Computed values

With MACE-MPA-0 (machine-learned potential), we obtain for Sc2TaNbO8 (C2) (remark: without LO-TO splitting) a highest zone-center phonon frequency of 785 cm⁻¹.
Experiment gives GeO2 (rutile-type, P42/mnm) at ambient pressure a highest zone-centre phonon of 873 cm⁻¹ (300 K, micro-Raman spectroscopy). With PET-MAD-S 1.6 (machine-learned potential), we obtain for rutile germanium dioxide (No. 136) (external pressure of 4.5 GPa) (remark: without LO-TO splitting) a highest zone-center phonon frequency of 865 cm⁻¹.
With GGA-PBEsol, we obtain for alpha-aluminum hydride (-2.4% (0001) biaxial strain) (remark: without LO-TO splitting) a highest zone-center phonon frequency of 1934 cm⁻¹.
With PBE+D3(BJ), we obtain for hexagonal Na$_{6}$SbBi (No. 187) (remark: without LO-TO splitting) a highest zone-center phonon frequency of 212 cm⁻¹.
With PET-OMAD-S (machine-learned potential), we obtain for MgHgZn2O4 (P3m1) (remark: without LO-TO splitting) a highest zone-center phonon frequency of 589 cm⁻¹.
With PET-OMAD-S+D3(BJ) (machine-learned potential), we obtain for rhombohedral ordered Hg$_{0.5}$Zn$_{0.5}$Se$_{0.5}$Te$_{0.5}$ (No. 160) (+1.2% (0001) biaxial strain) (remark: without LO-TO splitting) a highest zone-center phonon frequency of 216 cm⁻¹.
Calculations on cubic Co$_{2}$RuSi (cobalt ruthenium silicide) (No. 225) with PET-OMat-S (machine-learned potential) (remark: without LO-TO splitting) yield a highest zone-center phonon frequency of 256 cm⁻¹.
With r2SCAN+rVV10, we obtain for GeO (P4/nmm) (at 0.5 GPa) (remark: without LO-TO splitting) a highest zone-center phonon frequency of 522 cm⁻¹.
Calculations on hexagonal ordered Ge$_{1.5}$Si$_{1.5}$N$_{4}$ (No. 174) (+1% (0001) biaxial strain) with GGA-PBE (remark: without LO-TO splitting) yield a highest zone-center phonon frequency of 940 cm⁻¹.
In experiments on ZnF2 (P42/mnm), the highest zone-centre phonon is 522 cm⁻¹ (polarized Raman scattering at room temperature). Calculations on rutile zinc fluoride with r2SCAN meta-GGA (remark: without LO-TO splitting) yield a highest zone-center phonon frequency of 522 cm⁻¹.
With MACE-MPA-0 (machine-learned potential), we obtain for Ba2ScTaO6 (P4/mmm) (remark: without LO-TO splitting) a highest zone-center phonon frequency of 732 cm⁻¹.
Experimentally, AlN (F-43m) has a highest zone-centre phonon of 646 cm⁻¹ (film, infrared spectroscopic ellipsometry). Calculations on wurtzite AlN (P63mc) (-2.4% biaxial strain in the (10-10) plane) with GGA-PBEsol (remark: without LO-TO splitting) yield a highest zone-center phonon frequency of 740 cm⁻¹.